{"formula": "Mn2FeIr2CoGa2", "sg": "P-4m2, tetragonal", "xc": "HISS", "largest spin moment on one atom [μB]": 4.150}
{"formula": "CrWMn2O8", "sg": "Amm2, orthorhombic", "case": "superlattice with a 1 + 1 repeat", "xc": "r2SCAN0", "largest spin moment on one atom [μB]": 4.517}
{"formula": "alpha-MnSe", "sg": "Fm-3m, cubic", "xc": "MVS", "remark": "not the ground state", "largest spin moment on one atom [μB]": 4.524}
{"formula": "KDyO2", "sg": "R-3m, rhombohedral", "xc": "HSE06", "largest spin moment on one atom [μB]": 4.878}
{"formula": "Ce2Se2BrCl", "sg": "P-4m2, tetragonal", "case": "superlattice with a 1 + 1 repeat", "xc": "WC", "largest spin moment on one atom [μB]": 0.946}
{"formula": "CoCuF4", "sg": "Cmmm, orthorhombic", "case": "superlattice with a 1 + 1 repeat", "xc": "HSE06", "largest spin moment on one atom [μB]": 2.790}
{"formula": "CrHfN2", "sg": "I4_1/amd, tetragonal", "xc": "HSEsol", "largest spin moment on one atom [μB]": 2.795}
{"formula": "HoCsSe2", "sg": "R-3m, rhombohedral", "xc": "HSE06", "largest spin moment on one atom [μB]": 4.006}
{"formula": "RbGdSeS", "sg": "P2/m, monoclinic", "xc": "r2SCAN", "largest spin moment on one atom [μB]": 6.770}
{"formula": "Fe2SiSe", "sg": "Cmcm, orthorhombic", "xc": "HSE06", "largest spin moment on one atom [μB]": 3.209}
{"formula": "rutile CuF2", "sg": "P4_2/mnm, tetragonal", "xc": "HSE06", "largest spin moment on one atom [μB]": 0.856, "observed": "CuF2 (P21/c): ordered moment 0.75 μB (for Cu, at 1.9 K, by neutron diffraction, on a powder)"}
{"formula": "NaCuMnTeSe", "sg": "P3m1, trigonal", "case": "superlattice with a 3 + 3 repeat", "xc": "vdW-DF-C09", "largest spin moment on one atom [μB]": 4.417}